With v2-sregTM, we obtain for Ge₃Si₆C₅ [R3m] (pressurized to 2 GPa) a calculated band gap of 0.00 eV.
Calculations on SbSeO [I4/mmm] with revM06 yield a calculated band gap of 1.94 eV.
Calculations on C26H18N4Ni [Cmc21] with DD-RSH-CAM yield a calculated band gap of 3.03 eV.
With HSE06, we obtain for Ag2CuSiSTe3 [Cm] a calculated band gap of 0.00 eV.
Calculations on Mg₂Cu₃Ge [P6₃/mmc] with r²SCAN yield a calculated band gap of 0.00 eV.
With rVV10, we obtain for NbSeSH [R3m] (-3% uniaxial strain along [11-20]) a calculated band gap of 1.34 eV.
Calculations on MgSnZn₂O₄ [P2/m] with PBEsol yield a calculated band gap of 0.32 eV.
With HSE06, we obtain for ordered SnS₀.₂₅Se₀.₇₅ [C2/m] (uniaxial [001] strain of -0.8%) a calculated band gap of 0.00 eV. In the lab, unstrained SnS0.25Se0.75 (alloy, Pnma) shows a band gap of 0.94 eV (300 K).